Crystal & Symmetry & System & lab value & Theory & Remark & Result \\
\hline
cubic Cs$_{2}$KVBr$_{6}$ & Fm$\bar{3}$m, cubic & (111)-layered antiferromagnetic order & - & GGA-PBEsol & doubtful: the average over energy may be far from the value at the Fermi level itself, and can even change the other way & electronic density of states near the Fermi level (within about 0.4 eV) 0.417 states/eV per atom \\
monoclinic La$_{2}$AlLuO$_{6}$ & Pm, monoclinic & [001] axis strained uniaxially by -1% & - & GGA-PBEsol & - & elastic strain energy 0.033 meV per atom; uniaxial stress σ (positive in tension) 0.043 GPa \\
orthorhombic Co$_{5}$Pb & Cmmm, orthorhombic & - & - & MACE-MPA-0 (machine-learned potential) & - & Hill shear modulus 57.17 GPa; isotropic Young's modulus in the Voigt–Reuss–Hill (VRH) scheme 153.0 GPa; Poisson's ratio ν$_{H}$ in the Hill approximation 0.338; longitudinal acoustic velocity (polycrystalline average) 4.695 km/s; polycrystalline shear wave velocity 2.324 km/s; Debye temperature (elastic) 329.3 K \\
tetragonal GdNi$_{2}$P$_{2}$ & I4/mmm, tetragonal & [100] axis strained uniaxially by -1.6% & - & PBEsol+DMFT & - & largest persistent d-electron local moment in the paramagnet 0.025 μ_B; largest unscreened (instantaneous) d-shell local moment 0.967 μ_B; m*/m$_{band}$ 1.145 \\
SrCoCuZn & R3m & on the lattice of SrPdCuZn & - & PBEsol+DMFT & - & largest persistent d-electron local moment in the paramagnet 0.670 μ_B; largest unscreened (instantaneous) d-shell local moment 1.429 μ_B; m*/m$_{band}$ 1.871 \\
Y2AuCu & Fm-3m & - & - & SCAN+rVV10 & - & electronic density of states near the Fermi level (within about 0.2 eV) 0.511 states/eV per atom; average electron speed at the Fermi level 5.110 10⁵ m/s \\
monoclinic Zn$_{2}$GaAl & C2/m, monoclinic & +2.4% (001) biaxial strain & - & PET-MAD-S 1.6 (machine-learned potential) & - & elastic strain energy 3.223 meV per atom; mean biaxial stress (tension positive) 1.496 GPa \\
monoclinic TaMnSe$_{5}$ & P2$_{1}$/m, monoclinic & +1.5% [010] uniaxial strain, lateral dimensions fixed & - & PBEsol+DMFT & not the ground state & largest persistent d-electron local moment in the paramagnet 3.692 μ_B; largest unscreened (instantaneous) d-shell local moment 3.843 μ_B \\
rhombohedral Nb$_{2}$CoCuAl$_{4}$ & R$\bar{3}$m, rhombohedral & - & - & r²SCAN & - & electronic density of states near the Fermi level (within about 0.2 eV) 0.649 states/eV per atom \\
trigonal Fe$_{3}$Al$_{2}$Ge & P$\bar{3}$m1, trigonal & in the Fe$_{3}$Al$_{2}$Si lattice & - & GGA-PBEsol & - & theoretical E$_{gap}$ 0.00 eV \\
CdBeZn2S4 & I-42m & - & - & GGA-PBEsol & - & strong-absorption edge at α = 10 × 10⁴ cm⁻¹ 3.555 eV; optical reflectance for 589 nm light 21.74 %; real refractive index (589 nm) 2.747; k at 589 nm 0.001; real refractive index (193 nm) 2.350; k at 193 nm 2.334 \\
rhombohedral Ti$_{2}$Al$_{5}$ & R$\bar{3}$m, rhombohedral & - & - & MACE-MPA-0 (machine-learned potential) & without LO-TO splitting & highest phonon wavenumber at q = 0 (without LO–TO splitting) 294 cm-1 \\
trigonal Mg$_{5}$ZnSTe$_{5}$ & P3m1, trigonal & - & - & HSE & - & theoretical E$_{gap}$ 2.43 eV \\
orthorhombic Na$_{2}$AgP & Cmcm, orthorhombic & - & - & PET-OMAD-S (machine-learned potential) & - & mean atomic volume 21.2 Å³/atom \\
Fe3Sn2Ge & P6/mmm & spins parallel & - & r²SCAN+SOC & - & net spin moment 1.11 μB/atom \\
orthorhombic SrLaCuS$_{3}$ & Cmcm, orthorhombic & [010] axis strained uniaxially by -1.6% & unstrained SrLaCuS3 (alloy, Pnma): band gap = 1.86 eV (diffuse reflectance) & GAM & - & theoretical E$_{gap}$ 1.81 eV \\